Compound & Space group & Case & Theory & Remark & Result & experiment \\
\hline
BaCaTiSnO$_6$ & I$\bar{4}$ & - & SevenNet-0 (machine-learned potential) & without LO-TO splitting & highest phonon wavenumber at q = 0 (without LO–TO splitting) 747 1/cm & - \\
LaPd$_2$Al$_3$ & P6/mmm & - & PET-OMat-S (machine-learned potential) & - & atomic volume 18.8 Å³/atom & volume = 18.51 Å³/atom (diffraction) \\
InGaAlN$_3$ & P3m1 & - & DFT-PBEsol & - & crystallographic density D$_x$ 5.665 g/cm³; mean nearest-neighbor separation 1.949 Å; cell parameter a 3.259 Å; unit-cell parameter c 8.082 Å; average distance from the N site to its 4 nearest neighbors 2.007 Å & - \\
ordered In$_{0.5}$Al$_{0.5}$Sb & R3m & - & DFT-PBEsol & doubtful: the gap is so narrow that the bands may be crossed or inverted & theoretical bandgap energy 0.14 eV & - \\
VO$_2$ (vanadium dioxide) & Pnma & - & LAK & - & net spin moment 0.33 μB per atom & - \\
SrHfRu4Si4 & C2/m & +1.6% biaxial strain in the (010) plane & DFT-PBEsol & - & distance from hafnium to the furthest atom in its first coordination sphere 3.538 Å; perpendicular strain ε$_⊥$ along the (010) normal -1.473 % & - \\
S (sulfur) & P3$_1$21 & (11$\bar{2}$0) in-plane biaxial strain of +1.6% & PBE+D4 & - & wavenumber of the lowest-lying optical phonon at the Brillouin zone centre (negative if imaginary) 142.4 1/cm & - \\
Ta5TiC6 & C2/m & +2.4% biaxial strain in the (001) plane, other dimensions held & DFT-PBEsol & - & density of states N(E) averaged over approximately E$_F$ ± 0.4 eV 0.321 states/eV per atom; energy difference ΔE with respect to the unstrained lattice 28.88 meV per atom; mean biaxial stress (tension positive) 16.88 GPa & - \\
ordered GeS$_{0.5}$Se$_{0.25}$Te$_{0.25}$ & Pm & (001) in-plane biaxial strain of -2% & rev-vdW-DF2 & - & energy difference ΔE with respect to the unstrained lattice 6.036 meV per atom; mean biaxial stress (tension positive) -2.055 GPa & - \\
Zn2SeS & P3m1 & P3m1 order with 12% unlike pairs & PBE+D4 & doubtful: it includes the strain energy of another functional's geometry & energy difference ΔE with respect to the P3m1 arrangement having 25% dissimilar-atom pairs -0.421 meV per atom & - \\
ordered Mg$_{0.75}$Zn$_{0.25}$O & Pmm2 & (010) in-plane biaxial strain of -0.75% & DFT-PBEsol & - & ε$_s$ 9.2 & - \\
CsKO & F$\bar{4}$3m & (111) in-plane biaxial strain of -0.8% & MACE-MPA-0 (machine-learned potential) & - & atomic volume 29.0 Å³/atom & - \\
TiO$_2$ (titanium dioxide) & P3$_2$21 & under biaxial strain of +1.6% in the (0001) plane, other dimensions fixed & DFT-PBE & without LO-TO splitting & highest phonon wavenumber at q = 0 (without LO–TO splitting) 922 1/cm & unstrained TiO2 (rutile, P42/mnm): highest zone-centre phonon = 826 cm⁻¹ (Raman-active B2g mode) \\
ZrSSe & - & 2D sheet & DFT-PBEsol & - & mean nearest-neighbor separation 2.587 Å; z$_{max}$ − z$_{min}$ of the atomic positions 3.026 Å; cell parameter a 3.680 Å; average distance from the Zr site to its 6 nearest neighbors 2.610 Å & - \\
LaAlSe$_3$ & I$\bar{4}$m2 & - & PET-OMat-S+D3(BJ) (machine-learned potential) & - & wavenumber of the lowest-lying optical phonon at the Brillouin zone centre (negative if imaginary) 14.41 1/cm & - \\
ordered Ba$_{0.5}$Sr$_{0.5}$TiO$_3$ & I4mm & (001) in-plane biaxial strain of -1.2% & DFT-PBE & - & energy difference ΔE with respect to the unstrained lattice 3.121 meV per atom; mean biaxial stress (tension positive) -3.141 GPa & - \\
ordered Mg$_{0.5}$Zn$_{0.5}$O & C2/m & - & DFT (r2SCAN) & - & conduction-band effective mass 0.29 m0 & - \\
TaTiAl6 & P-6m2 & - & PET-MAD-S 1.6 (machine-learned potential) & - & atomic volume 15.6 Å³/atom & - \\
Ta$_3$Fe$_2$Ge & Fd$\bar{3}$m & - & DFT-PBE & - & formation energy -0.24 eV/atom & - \\
Mn2Co3Ni3 & P-4m2 & +2% uniaxial strain along [001] & TPSS & - & density of states N(E) averaged over approximately E$_F$ ± 0.2 eV 1.320 states/eV per atom; degree of spin polarisation around E$_F$ -0.94 %; max. atomic spin moment m$_s$ 3.028 μ_B & - \\
cristobalite-type germanium dioxide & P4$_1$2$_1$2 & - & rev-vdW-DF2 & - & conduction-band effective mass 0.43 m0 & - \\
Ba$_3$WO$_6$ (tribarium tungstate) & R$\bar{3}$ & - & WC & - & theoretical lowest direct band-gap energy E$_{dir}$ 3.065 eV & - \\
NaLuBiI & P4/mmm & - & DFT-PBE & - & formation energy -0.87 eV/atom & - \\
Li2AuSb & F-43m & - & DFT-PBEsol & without LO-TO splitting & highest phonon wavenumber at q = 0 (without LO–TO splitting) 318 1/cm & - \\
Ti3GeO8 & Cmmm & -2.4% biaxial strain in the (010) plane & SCAN & - & theoretical lowest direct band-gap energy E$_{dir}$ 1.960 eV & - \\
ScInAlN$_3$ & P3m1 & ε_[1$\bar{1}$00] = -1.5%, uniaxial & DFT (LDA) & - & theoretical bandgap energy 1.53 eV & - \\
wurtzite LiF & P63mc & +2% biaxial strain in the (11-20) plane & PBE0@PBE & - & theoretical bandgap energy 10.58 eV & unstrained LiF (Fm-3m): band gap = 14.0 eV (approximate value) \\
ordered Sc$_{0.625}$Al$_{0.375}$N & Pm & (001) in-plane biaxial strain of -2.4% & DFT-PBE & - & cell parameter a 5.232 Å; lattice constant b 3.015 Å; unit-cell parameter c 10.30 Å; crystallographic density D$_x$ 4.331 g/cm³; mean nearest-neighbor separation 2.115 Å; d$_{min}$(Al–first shell) 2.025 Å & - \\
Eu$_2$NdCd$_{11}$ & Immm & - & PBE+U & - & formation energy -0.25 eV/atom & - \\
CdSb & P63mc & - & PW91 & - & theoretical bandgap energy 0.00 eV & CdSb (orthorhombic, Pbca): band gap = 0.48 eV \\
thortveitite-type manganese pyrophosphate & - & - & hybrid DFT (HSE06) & - & theoretical bandgap energy 4.55 eV & - \\
YAlN$_2$ & P$\bar{6}$m2 & - & PET-OMat-S (machine-learned potential) & - & wavenumber of the lowest-lying optical phonon at the Brillouin zone centre (negative if imaginary) -330.8 1/cm & - \\